Computed values

When a (100) slab of indium gallium antimonide (In₂GaSb₃) in I4̄m2 (4.5 Å film) is calculated with DFT (LDA), the IP is 4.79 eV.
We ran rev-vdW-DF2 on an ultrathin sheet of 3R-TaS₂ (4 layers) and found that its workfunction is 6.16 eV. As measured, TaS2 (P63/mmc) has a work function of 5.6 eV.
We ran DFT-PBEsol on a neutral interstitial B atom in Mg-Pt-In compound MgPt₂In₃ in R3m (24-atom cell) and found that its density of states within about 0.4 eV of the Fermi energy is 0.401 states/eV per atom.
When N substituting for O (site 3 of 5) in tantalum niobium oxide (TaNbO₅) in Pm (20% N) is calculated with mBJ, the calculated energy gap between occupied and unoccupied states is 0.000 eV.
When an ultrathin sheet of Sb₂Se₃ is calculated with DFT (LDA), the IP is 5.78 eV.
We ran DFT-PBEsol on Cs2Pt3Se4 in Fmmm and found that its heat of formation is -0.69 eV atom⁻¹.
When Ti substituting for Al in ordered Ga₀.₅Al₀.₅As₀.₅Sb₀.₅ in P3m1 (1 in 9) is calculated with DFT-HSE06, the total spin moment ms of the cell is 1 μ_B and the maximum local spin moment is 0.045 μ_B.
When the MnP-type WP(001) surface in Pnma (6.2 Å film) is calculated with vdW-DF-cx, the workfunction is 5.01 eV.